Calculated properties

| formula | space group | system | method | volume per atom [A^3/atom] | lab value |
|---|---|---|---|---|---|
| cubic Li3Tl | Fm-3m, no. 225 | at 1.5 GPa | DFT-PBEsol | 17.0 | Li3Tl (Fm-3m) at ambient pressure: volume 18.55 Å³/atom (diffraction) |
| tetragonal LaRu2SiAs | I4mm, no. 107 | at 6 GPa | rev-vdW-DF2 | 17.6 | - |
| orthorhombic Sc4Se3SCl4 | Fmm2, no. 42 | +1% biaxial strain in the (001) plane | rVV10 | 24.9 | - |
| triclinic ordered NI0.25Br0.75Cl | P-1, no. 2 | - | r²SCAN+D3(BJ) | 28.5 | - |
| Hf2GaP | Cmcm | - | BEEF-vdW | 18.4 | - |
| trigonal MgZn2Sb2 | P-3m1, no. 164 | - | DFT-PBEsol | 23.0 | - |
| Cd4HgSSe4 | R3m | +0.8% biaxial strain in the (0001) plane | PET-MAD-S 1.6 (machine-learned potential) | 28.6 | - |
| tetragonal ordered W0.5Mo0.5Rh | I4/mmm, no. 139 | - | DFT-r2SCAN | 14.6 | - |
| orthorhombic TaW2Ti | Imm2, no. 44 | - | HSEsol | 16.1 | - |
| tetragonal ordered Mg0.5Cd0.5Sc4Zr | I4/mmm, no. 139 | +1.6% biaxial strain in the (110) plane | r²SCAN+D3(BJ) | 23.7 | - |
| triclinic LiTe | P-1, no. 2 | - | DFT-r2SCAN | 27.8 | - |
| cubic TiCoRhCu | F-43m, no. 216 | - | DFT-r2SCAN | 12.9 | - |
| tetragonal NbVF6 | I4/mmm, no. 139 | +3% biaxial strain in the (001) plane | DFT-r2SCAN | 17.2 | - |
| cubic Sr2Ge | Fm-3m, no. 225 | -1.5% uniaxial strain along [111] | AM05 | 36.4 | unstrained Sr2Ge (Pnma): volume 33.67 Å³/atom (diffraction) |
| tetragonal SrMgPt2Sn | I-4m2, no. 119 | - | DFT-PBEsol | 21.8 | - |
| CuPt-ordered Ga0.5Al0.5As | R3m, no. 160 | +1.5% biaxial strain in the (0001) plane | DFT-PBEsol | 23.3 | - |
| GeSi11 | P3m1 | - | DFT-PBEsol | 20.2 | - |
| trigonal AlSnTe3 | P-31m, no. 162 | -1% biaxial strain in the (0001) plane | DFT (LDA) | 30.1 | - |
| CaMgAl4 | F-43m | - | DFT-PBEsol | 19.8 | - |
| trigonal In7Sn2 | P-31m, no. 162 | +0.8% biaxial strain in the (11-20) plane | r²SCAN+SOC | 26.7 | - |
| hexagonal SrPtZn | P-6m2, no. 187 | - | DFT-PBEsol | 22.9 | - |
| orthorhombic Ca3Mg4Ag2La3 | Imm2, no. 44 | - | HISS | 30.2 | - |
| tetragonal ZrNi2Si2 | I4/mmm, no. 139 | +1.2% biaxial strain in the (001) plane | DFT-r2SCAN | 13.7 | unstrained ZrNi2Si2 (I4/mmm): volume 13.61 Å³/atom (diffraction) |
| tetragonal MgRhN | P42/mmc, no. 131 | - | HISS | 13.1 | - |
| monoclinic Ag2HgSnS3Se | Cm, no. 8 | +2% uniaxial strain along [010] | DFT-HSE06 | 25.9 | - |
| cubic AuAl | P213, no. 198 | - | DFT-r2SCAN | 16.5 | - |
| trigonal TiTaGaC | P-3m1, no. 164 | -1.5% biaxial strain in the (0001) plane | DFT-PBEsol | 13.4 | - |
| tetragonal K2TeO4 | I4/mmm, no. 139 | - | DFT-r2SCAN | 14.8 | K2TeO4 (Pnma): volume 18.52 Å³/atom (diffraction) |
| orthorhombic Pt2B | Pnnm, no. 58 | - | DFT (LDA) | 12.6 | - |
| rhombohedral ordered BaS0.5Se0.5 | R-3m, no. 166 | -1.6% uniaxial strain along [0001] | PET-OMAD-S+D3(BJ) (machine-learned potential) | 32.1 | - |
| TaTiMo10 | C2/m | - | DFT-PBEsol | 15.5 | - |
| Bi3SbO2S4 | Cm | - | DFT-PBEsol | 21.7 | - |